First-principles data

ordered W0.5Mo0.5 (No. 65), [001] axis strained uniaxially by -1.6%; AM05; lowest zone-centre optic mode frequency (negative when imaginary): 152.2 cm⁻¹
Ti3MoSi4 (No. 47), -1.5% (010) biaxial strain; DFT (PBEsol); average volume per atom: 14.0 Å³ per atom
CdSiO3 (R32), on the lattice of ZnSiO3; WC; computed band gap E_g: 2.60 eV [lab value: unstrained CdSiO3 (P21/c): band gap = 5.1 eV (powder, 10 K, synchrotron UV-VUV luminescence excitation edge)]
LiPdCu (No. 74); DFT (PBE); formation energy from the elements: -0.23 eV per atom
ordered Ga0.5Al0.5N (No. 160), +3% (0001) biaxial strain; PET-MAD-S 1.6 (machine-learned potential); lowest zone-centre optic mode frequency (negative when imaginary): 190.2 cm⁻¹
Te (No. 123); DFT (PBEsol); average volume per atom: 31.3 Å³ per atom [lab value: Te (P3121): volume = 33.94 Å³/atom (diffraction)]
tetragonal Mo2N; DFT (PBEsol); average DOS within approximately ±0.2 eV of the Fermi level: 0.675 states/eV per atom
KCuMoN2 (P-4m2); PET-OMat-S (machine-learned potential); lowest zone-centre optic mode frequency (negative when imaginary): 45.06 cm⁻¹